Calculated properties

compound  space group  case  method  remark  result  measured
cubic CaSiO3 perovskite  Pm-3m, cubic  pressure: 9 GPa  AM05  -  average volume per atom 8.9 Å3/atom  CaSiO3 (P-1) at ambient pressure: volume = 13.36 Å³/atom (diffraction)
SeO2  P42/mbc  -2.4% uniaxial strain along [100]  r2SCAN+D3(BJ)  -  average volume per atom 14.4 Å3/atom  unstrained SeO2 (P42/mbc): volume = 14.75 Å³/atom (286 K, diffraction)
L12 PdCu3  Pm-3m, cubic  -  HSE12s  doubtful: the k-mesh, or the interpolation on it, may be too coarse  N(E) within ~0.2 eV of EF 0.236 states/eV per atom; ⟨vF⟩ 10.68 10⁵ m/s  -
Zr2CrMnCo2  Cmcm, orthorhombic  -  r²SCAN  doubtful: it relaxed to a cell whose proportions differ from the given one's by over 8%  total magnetic moment per atom 1.11 μ_B/atom  -
Ta3Ru4Cu  Pmmm, orthorhombic  -  PBEsol  -  N(E) within ~0.2 eV of EF 0.360 states/eV per atom  -
Li2CaMgBr6  R3, rhombohedral  -  vdW-DF  -  effective mass of electrons 0.39 m_0  -
TaPd12  Im-3  -  PET-OMat-S (machine-learned potential)  -  Voigt–Reuss–Hill shear modulus 37.32 GPa; VRH-averaged elastic modulus E 103.7 GPa; elastic modulus C11 231.6 GPa; elastic modulus C12 118.6 GPa; elastic modulus C44 28.10 GPa; ν_VRH 0.389  -
Cs2SnCl6  I4/mmm, tetragonal  initial symmetry P4/mnc  vdW-DF-cx  doubtful: it includes the strain energy of another functional's geometry  formation energy -1.73 eV per atom  -
Co2PtPd  P4/mmm, tetragonal  spin-unpolarized  LDA (VWN)  -  N(E) within ~0.4 eV of EF 2.186 states/eV per atom  -
Fe5CoNi2  I4/mmm  +2% biaxial strain in the (001) plane  PBEsol  doubtful  strain energy per atom 7.042 meV per atom  -
C10H6F6N2O2  P-1, triclinic  -  rVV10  -  formation energy -0.75 eV per atom  -
VMo3Au2  P1  on the lattice of Nb3VAu2  PBEsol  -  N(E) within ~0.2 eV of EF 0.815 states/eV per atom  -
VHf2NbO8  Cmm2  -  PET-OMat-S (machine-learned potential)  -  Voigt–Reuss–Hill shear modulus 83.03 GPa; VRH-averaged elastic modulus E 219.0 GPa; ν_VRH 0.319; longitudinal wave velocity of the polycrystalline aggregate 6.613 km/s; polycrystalline shear wave velocity 3.412 km/s; Debye temperature derived from elastic moduli 494.0 K  -
CrTa2NbN4  R3m, rhombohedral  -  LDA  -  N(E) within ~0.2 eV of EF 0.434 states/eV per atom; electron spin polarization in an energy window around EF 6.33 %  -
Bi3Sb2S2  C2/m, monoclinic  -  BEEF-vdW  -  average volume per atom 32.1 Å3/atom  -
In3VO7  R3m  -  PBEsol  -  average volume per atom 14.7 Å3/atom  -
MoRu6  C2/m, monoclinic  -  PBEsol  -  average volume per atom 13.6 Å3/atom  -
CdBe4S2Se3  Imm2  -  PET-OMAD-S (machine-learned potential)  -  softest optical mode frequency at q = 0 (negative if unstable) 55.61 cm⁻¹  -
Hf2Co6C  Fm-3m, cubic  spin-unpolarized  PBEsol  -  average volume per atom 11.2 Å3/atom  -
Zr2W3TiC6  P4mm  -  SG4  -  average volume per atom 10.9 Å3/atom  -
Cu3In2Sn  Amm2, orthorhombic  -  PBEsol  -  average volume per atom 17.6 Å3/atom  -
CoAgAl5  R3m, rhombohedral  -  MVS  -  N(E) within ~0.2 eV of EF 0.372 states/eV per atom; electron spin polarization in an energy window around EF -28.03 %; largest atomic spin magnetic moment 1.118 Bohr magnetons  -
Al3B4Sb5As2  Imm2  -  PBEsol  -  average volume per atom 20.8 Å3/atom  -
Hf3Ge2  P4/mbm, tetragonal  pressure: 2.5 GPa  PBEsol  -  average volume per atom 18.0 Å3/atom  -
CrRu2MoN4  P3m1  -  MACE-MPA-0 (machine-learned potential)  without LO-TO splitting  highest phonon wavenumber at q = 0 (without LO–TO splitting) 527 cm⁻¹  -
C6F4S4  P21/c, monoclinic  -  PET-MAD-S 1.6+D3(BJ) (machine-learned potential)  -  softest optical mode frequency at q = 0 (negative if unstable) 36.83 cm⁻¹  -
TlPbI3  Pnma, orthorhombic  -  PET-MAD-S 1.6 (machine-learned potential)  -  Voigt–Reuss–Hill shear modulus 7.05 GPa; VRH-averaged elastic modulus E 18.40 GPa; ν_VRH 0.305; longitudinal wave velocity of the polycrystalline aggregate 1.996 km/s; polycrystalline shear wave velocity 1.057 km/s; Debye temperature derived from elastic moduli 101.5 K  -
K3MgZn2Sb3O12  C2  -  PBEsol  doubtful  directional harmonic mean hole mass ⟨1/mh*⟩⁻¹ 4.193 m_0  -
CoAu3In3Sn  Pmm2, orthorhombic  ferromagnetic  optPBE-vdW  doubtful: it includes the strain energy of another functional's geometry  formation energy -0.03 eV per atom  -
BeCdO2  I-42d, tetragonal  -  HSE06  -  lattice parameter along the a axis 4.640 Å; lattice constant c 7.747 Å; ρ 6.109 g cm⁻³; average distance from each atom to its closest neighbor 1.803 Å  -
CoPd4Ni2Au  P4mm, tetragonal  -  LDA  -  N(E) within ~0.2 eV of EF 1.308 states/eV per atom; electron spin polarization in an energy window around EF -67.35 %; largest atomic spin magnetic moment 1.906 Bohr magnetons  -
Ru2As2TeSe  P-1, triclinic  keeping the Fe2As2TeSe lattice  r²SCAN  doubtful  directional harmonic mean hole mass ⟨1/mh*⟩⁻¹ 0.495 m_0  -